DFT results

compound; symmetry; system; functional; remark; result; observed
Ge2SiN4; Pm; +1.2% shear strain between [001] and [010]; DFT-PBE; doubtful; hole effective mass (harmonic mean over directions) 1.540 m₀; -
Se4 V1 W1; P-6m2; -2.25% uniaxial strain along [1-100]; PBE+D3(BJ); -; "a-axis lattice constant 3.234 Å; length of lattice vector c 12.60 Å; mass per unit volume 7.904 g cm⁻³; nearest-neighbor distance averaged over all atoms 2.491 Å; shortest center-to-vertex distance in the Se coordination polyhedron 2.462 Å; maximum distance from Se to its first-shell neighbors 2.537 Å"; -
As4 Cs1 Ni4 Y1; C2/m; -; DFT (LDA); -; V/N 19.1 A^3/atom; -
Cu; -; -; DFT (LDA); -; "c44 111.3 GPa; polycrystalline Poisson's ratio ν (Hill average) 0.342; polycrystalline P-wave velocity 5.508 km/s; shear sound speed (polycrystalline) 2.699 km/s; Debye temperature derived from elastic moduli 408.1 K"; C44 75 GPa (from elastic measurements), Poisson's ratio 0.34 (polycrystal, 295 K), longitudinal speed of sound 4759 m/s (fcc, bulk waves), transverse speed of sound 2.26 km/s (293 K, isotropic solid), Debye temperature 315 K (fcc, 298 K)
Mn2NiCdSb2; R3m; -; DFT-PBEsol; -; V/N 20.0 A^3/atom; -
Cu2 In1 O4 Sc1; P-3m1; on the lattice of Cu2InAlO4; DFT-r2SCAN; without LO-TO splitting; top zone-centre optical mode 812 cm⁻¹; -
Al2 Cu1 Ni1; P4/mmm; +1% biaxial strain in the (100) plane; DFT-r2SCAN; without LO-TO splitting; top zone-centre optical mode 351 cm⁻¹; -
O3 Sb2; Fdd2; -; HSE03; -; calculated minimum vertical band gap 4.429 eV; O3 Sb2 (Pccn): optical gap 3.32 eV (taking the transition as direct, at an unstated temperature, by diffuse reflectance, on a powder)